Computed values

tetragonal Co2ThB2 (I4/mmm)
functional: DFT-PBEsol
mean atomic volume: 12 Å³/atom

tetragonal Ru2ScSi2 (I4/mmm)
functional: DFT (r2SCAN)
mean atomic volume: 16 Å³/atom

hexagonal InCd5La3 (P-62m)
functional: DFT-PBEsol
mean atomic volume: 26 Å³/atom

monoclinic Hg2SCN (C2/m)
functional: optB88-vdW
mean atomic volume: 23 Å³/atom

orthorhombic LiRbO (Cmce)
functional: DFT (r2SCAN)
mean atomic volume: 16 Å³/atom
experiment: LiRbO (Pnma): volume = 17.11 Å³/atom (diffraction)

PbPoF6 (Fm-3m)
functional: r²SCAN+rVV10
mean atomic volume: 24 Å³/atom

monoclinic Zn10Rb2P3I13 (Cm)
functional: r²SCAN+rVV10
mean atomic volume: 33 Å³/atom

β-HgS (F-43m)
functional: DFT (r2SCAN)
mean atomic volume: 26 Å³/atom
experiment: volume = 25.05 Å³/atom (diffraction)

rhombohedral Na2SrC2O6 (R3)
functional: DFT (r2SCAN)
mean atomic volume: 13 Å³/atom

cubic RhMg2Sb (F-43m)
functional: DFT (r2SCAN)
mean atomic volume: 18 Å³/atom

tetragonal GaNaS2 (I4/mcm)
functional: r²SCAN+rVV10
mean atomic volume: 20 Å³/atom

tetragonal SnAl2S4 (I422)
functional: DFT (r2SCAN)
mean atomic volume: 23 Å³/atom

ScPdSn (F-43m)
functional: DFT-PBEsol
mean atomic volume: 21 Å³/atom

trigonal NiS2 (P-3m1)
functional: DFT (r2SCAN)
mean atomic volume: 18 Å³/atom
experiment: NiS2 (Pa-3): volume = 15.24 Å³/atom (135 K, diffraction)

trigonal WO3 (P31m)
functional: DFT (r2SCAN)
mean atomic volume: 15 Å³/atom
experiment: WO3 (P21/c): volume = 13.24 Å³/atom (diffraction)

BN (F-43m)
functional: DFT (r2SCAN)
mean atomic volume: 6 Å³/atom
experiment: volume = 5.91 Å³/atom (diffraction)

tetragonal ZnK2O2 (I4/mmm)
functional: DFT (r2SCAN)
mean atomic volume: 20 Å³/atom

rhombohedral CdBaO2 (R-3m)
functional: r²SCAN+rVV10
mean atomic volume: 23 Å³/atom
experiment: CdBaO2 (Pnma): volume = 16.86 Å³/atom (diffraction)

monoclinic LiSeH (Cc)
functional: r²SCAN+rVV10
mean atomic volume: 18 Å³/atom

Gd2SnS4 (I-42d)
functional: r²SCAN+rVV10
mean atomic volume: 22 Å³/atom

HfGeTe4 (Pmn21)
functional: HSE06+D3
mean atomic volume: 29 Å³/atom
experiment: HfGeTe4 (Cmc21): volume = 29.03 Å³/atom (290 K, diffraction)

monoclinic MgTeO4 (P2/c)
functional: hybrid DFT (HSE06)
mean atomic volume: 11 Å³/atom

tetragonal In2SrBaO5 (P4/mmm)
functional: DFT (r2SCAN)
mean atomic volume: 16 Å³/atom

Li2SnGeO4 (Cm)
functional: DFT-PBEsol
mean atomic volume: 12 Å³/atom

rhombohedral CaTiB2O6 (R-3)
functional: DFT (r2SCAN)
mean atomic volume: 10 Å³/atom

BaCu4Te3 (Cmcm)
functional: DFT (r2SCAN)
mean atomic volume: 24 Å³/atom

Mg2PdIn2 (P4/mmm)
functional: r²SCAN+rVV10
mean atomic volume: 20 Å³/atom

tetragonal Al4Ru3Li (P4/mmm)
functional: DFT (r2SCAN)
mean atomic volume: 14 Å³/atom

cubic BeIrSi (F-43m)
functional: DFT (r2SCAN)
mean atomic volume: 14 Å³/atom

ThOTe (P4/nmm)
functional: rev-vdW-DF2
mean atomic volume: 22 Å³/atom
experiment: volume = 21.27 Å³/atom (100 K, diffraction)

monoclinic LiAsO2 (P2_1)
functional: DFT (r2SCAN)
mean atomic volume: 14 Å³/atom

tetragonal Ba4O5 (P4mm)
functional: DFT-PBEsol
mean atomic volume: 20 Å³/atom